DFT results

Li4Ba2SrCaP4 (C2/m) was studied in SevenNet-0 (machine-learned potential), where its cell volume per atom equals 23.2 A^3/atom.
Within r²SCAN+rVV10, PbCN2 (Pnma) is found to have a cell volume per atom of 15.5 A^3/atom. As measured, PbCN2 (Pna21) has a volume of 15.75 Å³/atom (diffraction).
Within PET-MAD-S 1.6 (machine-learned potential), SrAu2SnSe4 (I222) is found to have a cell volume per atom of 27.9 A^3/atom.
Within MACE-MPA-0 (machine-learned potential), Zn5S2SeTe2 (I-4m2) is found to have a cell volume per atom of 24.6 A^3/atom.
Within MACE-MPA-0+D3(BJ) (machine-learned potential), Pb2InGa3O8 (R-3m) is found to have a cell volume per atom of 13.4 A^3/atom.
Within MACE-MPA-0 (machine-learned potential), ZnHg2Se2Te (P1) is found to have a cell volume per atom of 30.3 A^3/atom.
Within vdW-DF-cx, Pb2CdSnTe4 (P4/mmm) is found to have a cell volume per atom of 32.2 A^3/atom.
rock-salt lanthanum nitride was studied in PBEsol, where its cell volume per atom equals 18.1 A^3/atom. As measured, it has a volume of 18.30 Å³/atom (diffraction).
In5AsP3Sb (P1) was studied in PBEsol, where its cell volume per atom equals 27.4 A^3/atom.
Within MACE-MPA-0 (machine-learned potential), HfNbCSn (P-3m1) is found to have a cell volume per atom of 16.8 A^3/atom.
CaYAgS3 (P2_1/m) was studied in HSE06, where its cell volume per atom equals 22.3 A^3/atom.
Within r²SCAN+D3(BJ), TiTe5 (Cmcm) is found to have a cell volume per atom of 31.8 A^3/atom.
Within PBEsol, Sc3Fe2Cu (P4/mmm) is found to have a cell volume per atom of 15.2 A^3/atom.
Within MACE-MPA-0 (machine-learned potential), Mn4AuC2As (P-6m2) is found to have a cell volume per atom of 11.9 A^3/atom.
Pt6Ag2Zn (Fmmm) was studied in MACE-MPA-0 (machine-learned potential), where its cell volume per atom equals 15.8 A^3/atom.
Within r2SCAN, La2PdNiCu (P2_1/m) is found to have a cell volume per atom of 21.8 A^3/atom.
Mg2GeSiN4 (I-4) was studied in HSE06, where its cell volume per atom equals 11.1 A^3/atom.
Within HSE06, CdHg3STe3 (Amm2) is found to have a cell volume per atom of 32.8 A^3/atom.
Within r2SCAN, TiCu3O4 (Cm) is found to have a cell volume per atom of 12.4 A^3/atom.
Within PET-MAD-S 1.6 (machine-learned potential), PtAg3 (C2/m) is found to have a cell volume per atom of 16.7 A^3/atom.
Within PBEsol, MnCo5Ga2 (I4/mmm) is found to have a cell volume per atom of 11.2 A^3/atom.
ZrTi2N3 (C2/m) was studied in WC, where its cell volume per atom equals 10.3 A^3/atom.
Within PBEsol, AgSnCl3 (R-3) is found to have a cell volume per atom of 26.2 A^3/atom.
Within PBEsol, Na3HClF (C2/m) is found to have a cell volume per atom of 16.5 A^3/atom.
CaPd2PAs (I4mm) was studied in r²SCAN+D3(BJ), where its cell volume per atom equals 17.4 A^3/atom.
Within PBEsol, HfTiNi2Si2 (P-4m2) is found to have a cell volume per atom of 14.8 A^3/atom.
Ru3PtCu2Al2 (Fmmm) was studied in MACE-MPA-0 (machine-learned potential), where its cell volume per atom equals 13.3 A^3/atom.
Ag6Cd2HgSn3S6Se6 (P1) was studied in r2SCAN, where its cell volume per atom equals 26.3 A^3/atom.
Zr2TiS3Se3 (R3) was studied in r²SCAN+D3(BJ), where its cell volume per atom equals 22.9 A^3/atom.
ZrSn2Se3Te3 (Cm) was studied in r²SCAN+D3(BJ), where its cell volume per atom equals 28.7 A^3/atom.
Within r2SCAN, V9Ir (C2/m) is found to have a cell volume per atom of 13.2 A^3/atom.
Within PBEsol, In6AlGa3P10 (Pm) is found to have a cell volume per atom of 23.3 A^3/atom.